DFT results

Task: estimate the r²SCAN result for Ru$_2$CoNiAl$_4$ [Cmmm].
Answer: density of states within about 0.4 eV of the Fermi level 0.308 states/eV per atom and energy of mixing from RuCoAl2 and RuNiAl2 in the P4/mmm structure -7.739 meV/atom

Q: What does HISS+SOC give for a (010)-oriented GaAl$_2$Sb$_3$ surface [Cc] (13.0 Å thick)?
A: The electron affinity is 3.99 eV.

Task: estimate the r2SCAN+SOC result for a neutral In monovacancy in NaInGe [F$\bar{4}$3m] (24-atom supercell).
Answer: density of states within about 0.4 eV of the Fermi level 0.261 states/eV per atom

Task: estimate the N12 result for Fe$_3$GeTe$_2$ [P6$_3$/mmc].
Answer: density of states within about 0.4 eV of the Fermi level 0.910 states/eV per atom, spin polarisation near the Fermi level -28.46 % and largest spin moment on one atom 2.369 μB
As measured, Fe3GeTe2 (P63/mmc) has an ordered moment of 1.625 μB (for Fe, saturation moment per Fe at 0 K).

Task: estimate the HSE06 result for Te-site P (next to 5 La and 1 Te) in La$_3$NTe$_3$ [C2/m] (5.56% P doping).
Answer: computed widest gap near the Fermi level 1.137 eV, computed gap between filled and empty levels 1.137 eV, net spin moment of the cell 1 μB and largest spin moment on one atom 0.387 μB

Task: estimate the PBEsol result for Nb substituting for Ta in TaCoNiAl [F-43m] (1 in 8).
Answer: lattice constant a 5.902 Å, mean distance from the doped site to its 8 nearest neighbours 2.563 Å and change in volume per atom 0.200 %

Q: What does PET-OMat-S (machine-learned potential) give for Si substituting for As in Hf6MnAs2 [P-62m] (1 in 6)?
A: The substitution energy is 0.45 eV.

Q: What does r²SCAN give for K$_2$H$_2$SeS [P1]?
A: The formation energy is -0.81 eV per atom.

Task: estimate the PBEsol result for AgZn$_2$GaS$_2$Se$_2$ [Cm].
Answer: density 5.058 g/cm³, mean distance to the nearest neighbour 2.350 Å, lattice constant a 14.43 Å, lattice constant b 3.918 Å, lattice constant c 6.890 Å and β of the conventional cell 116.6 °

Q: What does HSE06 give for a (001)-oriented YMoN$_3$ surface [C2/c] (11.5 Å thick)?
A: The electron affinity is 3.87 eV.

Q: What does rVV10 give for W substituting for Ta in Ta2PdS6 [C2/m] (1 in 6)?
A: The density of states within about 0.4 eV of the Fermi level is 0.180 states/eV per atom.

Task: estimate the r²SCAN result for a neutral Sn monovacancy (8-fold site) in Sr$_2$AgSn$_5$ [I4mm] (32-atom supercell, elemental reference states) (remark: doubtful).
Answer: formation energy 0.61 eV